vdW-DF-cx predicts that BaB6 in Pm-3m has a unit cell dimension a of 4.257 angstrom. In the lab, it shows a = 4.252 Å (cubic).
revPBE gives rock-salt lead telluride in Fm-3m, #225 a unit cell dimension a of 6.630 angstrom. When it is measured, a = 6.454 Å (fcc, 298 K).
BLYP gives nickel tungstate in P2/c, #13 (remark: the highest of several in any direction) a zone-centre longitudinal optic mode frequency of 802 cm⁻¹.
vdW-DF3-opt2 gives LiIn in Fd-3m a volume per atom of 19.9 Å^3/atom. As measured, it has a volume of 19.53 Å³/atom (diffraction).
SCAN predicts that chalcopyrite-type zinc silicon phosphide has a c<sub>33</sub> of 153 GPa, a c<sub>44</sub> of 79.3 GPa and a c<sub>66</sub> of 76.6 GPa.
HSE06+D3 predicts that rock-salt sodium iodide has a unit cell dimension a of 6.283 angstrom. When NaI (Fm-3m) is measured, a = 6.473 Å (rocksalt, 298 K).
optB86b-vdW gives B2 LuPd a volume per atom of 19.8 Å^3/atom. Experiment gives it a volume of 19.91 Å³/atom (diffraction).
r2SCAN+D3 gives monoclinic samarium niobate an ε<sub>∞</sub> of 4.48.